Computed values

crystal	experiment	method	theoretical direct gap Eg^dir [eV]	theoretical band gap in the presence of spin-orbit coupling [eV]
enargite-type copper selenophosphate	band gap = 1.4 eV (powder, 295 K, diffuse reflectance), band gap = 1.35 eV (optical band gap)	DFT-HSE06	1.07	1.04